Calculated properties

When Ba3CaMg2B3O9F3 [R3] is calculated with PBE, the average volume per atom is 14.5 A^3/atom.

When In3AlSb4 [Pm] (+1% uniaxial strain along [100]) is calculated with PBE, the average volume per atom is 35.0 A^3/atom.

When Hg3Te2S [I4/mmm] (at 3 GPa) is calculated with SevenNet-l3i5 (machine-learned potential), the average volume per atom is 25.7 A^3/atom.

When ZrTi3N4 [C2/m] (+1.5% uniaxial strain parallel to [001]) is calculated with PET-MAD-S 1.6 (machine-learned potential), the average volume per atom is 10.3 A^3/atom.

When CoNi3Si4 [Pm] (+2% uniaxial strain parallel to [010]) is calculated with CHGNet 0.3.0 (machine-learned potential) (remark: doubtful: it relaxed to a cell whose proportions differ from the given one's by over 8%), the average volume per atom is 12.0 A^3/atom.

We ran PET-MAD-S 1.6+D3(BJ) (machine-learned potential) on monoclinic ZrO2 [P21/c] (at 8 GPa) and found that its average volume per atom is 11.0 A^3/atom. Measurements on ZrO2 (P21/c) at ambient pressure find a volume of 11.72 Å³/atom (diffraction).

We ran PET-MAD-S 1.6+D3(BJ) (machine-learned potential) on Mo2S3Te [Imm2] (-1.6% uniaxial strain parallel to [100]) and found that its average volume per atom is 19.8 A^3/atom.

We ran LDA on ScAl3O6 [R3] and found that its average volume per atom is 9.0 A^3/atom.

We ran PBE on delafossite copper indium oxide and found that its average volume per atom is 14.3 A^3/atom. Experiment gives CuInO2 (R-3m) a volume of 13.60 Å³/atom (diffraction).

When InGa2N3 [P3m1] (under biaxial strain of -2% in the (0001) plane) is calculated with PET-OMat-S (machine-learned potential), the average volume per atom is 12.8 A^3/atom.

When zincblende SiGe is calculated with PBE, the average volume per atom is 22.1 A^3/atom.

We ran PBE on shandite-type Co3Sn2S2 (under biaxial strain of -1% in the (0001) plane) and found that its average volume per atom is 15.5 A^3/atom. In the lab, unstrained Co3Sn2S2 (R-3m) shows a volume of 15.54 Å³/atom (diffraction).

When Sn2Ge5Si [Pm] (+1.5% uniaxial strain along [100]) is calculated with PBE, the average volume per atom is 26.7 A^3/atom.

We ran LDA on NaCl-type gallium monotelluride (at 4 GPa) and found that its average volume per atom is 22.4 A^3/atom. As measured, GaTe (C2/m) at ambient pressure has a volume of 29.94 Å³/atom (diffraction).

We ran SevenNet-0 (machine-learned potential) on rocksalt columbium carbide [Fm-3m] (under biaxial strain of +0.8% in the (001) plane) and found that its average volume per atom is 11.6 A^3/atom. Experiment gives unstrained NbC (Fm-3m) a volume of 11.16 Å³/atom (diffraction).

We ran SevenNet-l3i5 (machine-learned potential) on PdNiSi [P3m1] (+1% uniaxial strain parallel to [1-100]) and found that its average volume per atom is 13.2 A^3/atom.

When RuNi3Si8 [Cmmm] (under biaxial strain of -1% in the (001) plane) is calculated with GFN1-xTB (tight binding), the average volume per atom is 15.1 A^3/atom.

When 2H-tungsten(IV) sulfide is calculated with optB88-vdW, the average volume per atom is 18.4 A^3/atom. Experiment gives it a volume of 17.68 Å³/atom (diffraction).

We ran PBEsol on Si3C2Ge [P3m1] (at 2 GPa) and found that its average volume per atom is 12.8 A^3/atom.

When WMoO4 [Cm] (at 3 GPa) is calculated with LDA, the average volume per atom is 10.4 A^3/atom.

When ZrTiO4 [P21/m] (at 6 GPa) is calculated with CHGNet 0.3.0 (machine-learned potential) (remark: doubtful: the cell's symmetry or starting geometry may have kept it from a lower structure), the average volume per atom is 10.8 A^3/atom.

We ran CHGNet 0.3.0 (machine-learned potential) on CuPt-ordered InGaP2 [R3m] and found that its average volume per atom is 23.1 A^3/atom.

We ran PBEsol on Sr2TiSnO6 [Fm-3m] and found that its average volume per atom is 12.6 A^3/atom.

When WO2 (tungsten(IV) oxide) [P2_1/c] is calculated with PBEsol, the average volume per atom is 9.9 A^3/atom. As measured, it has a volume of 11.09 Å³/atom (diffraction).